γ-glycine (C₂H₅NO₂)
functional: r2SCAN+D3(BJ)
average volume per atom: 8 Å³ per atom
experiment: volume 7.80 Å³/atom (173 K, diffraction)

InGaS2Se (space group Cm)
functional: DFT-PBEsol
average volume per atom: 24 Å³ per atom